Formula  Symmetry  System  Functional  Remark  Result  observed
hexagonal LaCu2Si3  #191  -  LDA  -  near-Fermi-level density of states (DOS, window half-width ≈ 0.2 eV) 0.292 states/eV per atom  -
monoclinic Ta10ZrV  #12  -  r2SCAN  -  polycrystalline longitudinal elastic wave velocity v_l 4.143 km/s; speed of sound (shear waves, polycrystal) 1.912 km/s; θ_D^el 244.6 K  -
tetragonal CSi5  #119  -  LDA  -  near-Fermi-level density of states (DOS, window half-width ≈ 0.2 eV) 0.054 states/eV per atom  -
rhombohedral NiZrF6  #148  -  PBEsol+U+SOC  -  magnetization M 0.25 μB per atom  -
orthorhombic Rb2NaAgTiSe4  #21  -  HISS  doubtful: it includes the strain energy of another functional's geometry  mixing energy relative to Rb2Ag2TiSe4 and Rb2Na2TiSe4 in the C222 structure -7.720 meV atom⁻¹  -
monoclinic RbVBr6  #12  -  PBEsol  -  formation energy from the elements -1.07 eV/atom  -
trigonal AsSeCl  #156  +3% biaxial strain in the (0001) plane, other dimensions held  LDA  -  calculated energy gap 0.88 eV  -
ZrN  P63/mmc  -  SCAN  -  near-Fermi-level density of states (DOS, window half-width ≈ 0.2 eV) 0.269 states/eV per atom; ⟨v_F⟩ 4.896 10⁵ m/s  -
tetragonal zinc selenate  #88  -  r2SCAN+rVV10  -  calculated minimum direct band gap 3.208 eV  -
K2BaMo2O8  R-3m  -1% uniaxial strain along [1-100]  PBEsol  without LO-TO splitting  maximum zone-center phonon frequency (no LO-TO splitting) 907 1/cm  -
tetragonal BeZnGe2As4  #82  -0.5% uniaxial strain along [110]  PBEsol  -  strain energy 0.198 meV atom⁻¹; uniaxial stress (+ tensile, − compressive) -0.607 GPa  -
MgGeN2  R-3m  -0.5% uniaxial strain along [11-20]  PET-OMAD-S (machine-learned potential)  -  strain energy 0.298 meV atom⁻¹; uniaxial stress (+ tensile, − compressive) -2.065 GPa  -
monoclinic ZnMoS4  #13  -  r2SCAN  -  formation energy from the elements -0.47 eV/atom  -
YRhNi  Imma  -  AM05  doubtful: it includes the strain energy of another functional's geometry  formation energy from the elements -0.58 eV/atom  -
orthorhombic Zr2Pd4HgAu  #65  -  r2SCAN  -  average volume per atom 17.1 Å³ per atom  -
hexagonal niobium disilicide  -  -  r2SCAN+rVV10  -  average volume per atom 14.5 Å³ per atom  volume = 14.60 Å³/atom (diffraction)
tetragonal ScNbV2P2  #107  -  r2SCAN  -  wavenumber of the lowest-lying optical phonon at the Brillouin zone centre (negative if imaginary) 146.3 1/cm  -
trigonal InGaP2  #156  -1.5% uniaxial strain along [1-100]  PBEsol  -  strain energy 1.805 meV atom⁻¹; uniaxial stress (+ tensile, − compressive) -1.579 GPa  -
Ti3RhAl3Sn2  P-62m  -  LDA  -  near-Fermi-level density of states (DOS, window half-width ≈ 0.2 eV) 1.097 states/eV per atom  -
rhombohedral Na2LiAg3C6  #155  -  HSE06  -  formation energy from the elements 0.38 eV/atom  -
monoclinic Hg4SeTe3  #6  on the lattice of Cd4SeTe3  PBEsol  -  wavenumber of the lowest-lying optical phonon at the Brillouin zone centre (negative if imaginary) 11.56 1/cm  -
trigonal InGa5P5Sb  #156  +2.4% biaxial strain in the (0001) plane, other dimensions held  r2SCAN+SOC  -  strain energy 14.24 meV atom⁻¹; average in-plane stress (tensile positive) 3.993 GPa  -
orthorhombic TaNbGe  #69  -  r2SCAN  -  near-Fermi-level density of states (DOS, window half-width ≈ 0.2 eV) 0.607 states/eV per atom  -
orthorhombic TiNb2WN4  #25  -  rVV10  -  near-Fermi-level density of states (DOS, window half-width ≈ 0.2 eV) 0.214 states/eV per atom  -